First-principles data

Formula, Space group, Functional, Remark, Result, experiment
ScTaFe4, P-3m1, PBE, -, ρ 9.14 g/cc; energy relative to competing phases 20 meV per atom; atomization energy per atom 5.55 eV atom⁻¹; total DOS at the Fermi energy 1.01 per eV per atom, -
Be2NCl, "I-42d, No. 122", r²SCAN, -, cell volume per atom 10.9 Å³ per atom, -
ScAsSe, "P4/nmm, No. 129", r²SCAN, -, ΔH_f -1.39 eV atom⁻¹, -
Be4BP, "I4_1/amd, No. 141", r²SCAN+rVV10, -, ΔH_f -0.14 eV atom⁻¹, -
Rh3Se4, "C2/m, No. 12", r²SCAN, -, cell volume per atom 18.6 Å³ per atom, -
sphalerite (ZnS), -, PBE, -, cell volume per atom 20.2 Å³ per atom, volume 20.51 Å³/atom (diffraction)
BP3N6, "P1, No. 1", HSE06, -, calculated energy band gap 5.40 eV, -
Na3POS3, "Cmc2_1, No. 36", r²SCAN, -, ρ 2.17 g/cc; energy relative to competing phases -11 meV per atom; atomization energy per atom 3.70 eV atom⁻¹, -
K2NiCr9S16, "P-1, No. 2", r²SCAN, the magnetic order is undecided, highest magnetic moment on any atom 2.75 μ_B; net magnetization 0.23 T; energetic preference for ferromagnetism over the lowest-lying alternative ordering -13 meV per magnetic atom, -
PdMoF8, Ima2, r²SCAN+U, -, cell volume per atom 15.3 Å³ per atom, -
MgVS2, R-3m, HSE06, -, calculated E_g^dir 3.14 eV, -
AgAu2RhO4, "C2/m, No. 12", PBEsol, -, cell volume per atom 13.8 Å³ per atom, -
SrFeO4, "I4_1/amd, No. 141", r²SCANh, -, ΔH_f -1.72 eV atom⁻¹, -
Ba2NdBiO6, "C2/m, No. 12", r²SCANh, 4f moments left out, magnetic moment per atom 0.00 μB per atom, -
K2LiNbO4, "Cmc2_1, No. 36", HSE06, -, calculated E_g^dir 5.49 eV, -
Li2ZrV2O5, P-1, r²SCAN, -, calculated energy band gap 1.22 eV, -